DFT results

ReMoWS₆, isolated sheet, in-plane uniaxial ε = -1.2%, ⊥ shortest lattice translation | r²SCAN | E_vac − EF: 4.26 eV
Zr2Co2PSb (R3m) | GGA-PBE | formation energy: -0.84 eV per atom
FeNi₃ (Fm-3m, #225) | GGA-PBE | magnetic moment per atom: 1.12 μB/atom; vs observed: FeNi3 (Pm-3m): saturation moment per atom = 1.183 μB (magnetic induction)
GeSi2 (Cm), +1.6% uniaxial strain along [010], other dimensions held | GGA-PBE (remark: doubtful) | electron effective mass m*: 0.25 m₀